Computed values

| crystal | symmetry | expt. | method | remark | refractive index n | birefringence |
|---|---|---|---|---|---|---|
| chalcopyrite zinc silicon arsenide | #122 | refractive index 3.1 (experimental value quoted from a compilation) | RPBE | of the electrons alone, at long wavelengths | 3.62 | 0.0581 |
| zinc aluminate spinel | - | refractive index 1.798 (gahnite, single crystal, at 589 nm, nearly pure natural gemstone) | HSE06 hybrid DFT | of the electrons alone, at long wavelengths | 1.77 | 0.000 |